{"compound": "1T-HfSe2", "space_group": "P-3m1", "method": "optB88-vdW", "theoretical band gap [eV]": 0.6, "experimental value": "band gap 1.1 eV"}
{"compound": "Y2TaPO8", "space_group": "Cm", "system": "on the lattice of Ce2TaPO8", "method": "HSE06+D3(BJ)", "theoretical band gap [eV]": 4.1}
{"compound": "SnMoS4", "space_group": "P-6m2", "system": "-0.75% biaxial strain in the (0001) plane", "method": "PBEsol0", "theoretical band gap [eV]": 1.3}
{"compound": "layered α-lithium metaaluminate", "system": "biaxial ε∥ = +1.2%, (0001) plane", "method": "DFT (PBEsol)", "theoretical band gap [eV]": 6.0}
{"compound": "HfSSe", "space_group": "P3m1", "method": "GW (G0W0@PBE)", "theoretical band gap [eV]": 1.3}
{"compound": "CuBiNF", "space_group": "P3m1", "method": "GW (G0W0@PBE)", "theoretical band gap [eV]": 0.6}
{"compound": "ordered Mg₀.₇₅Zn₀.₂₅O", "space_group": "Pm3̄m", "method": "PBE+D3", "theoretical band gap [eV]": 2.3}
{"compound": "Sc₂O₂Se", "space_group": "I4/mmm", "system": "under 3 GPa", "method": "WC", "theoretical band gap [eV]": 1.2}
{"compound": "boron nitride", "space_group": "P6̄m2", "system": "relaxed from P6̄m2", "method": "GW (G0W0@PBE)", "theoretical band gap [eV]": 5.9, "experimental value": "optical gap 6.04 eV (deep-UV cryogenic micro-photoluminescence of the exciton)"}
{"compound": "TiTaCAl", "space_group": "R3m", "method": "DFT-LDA", "theoretical band gap [eV]": 0.0}
{"compound": "IrPtNi₂Si₄", "space_group": "Pm", "method": "DFT (PBEsol)", "theoretical band gap [eV]": 0.0}
{"compound": "Al₃PAs₂", "space_group": "Imm2", "method": "PBE+D3", "theoretical band gap [eV]": 1.5}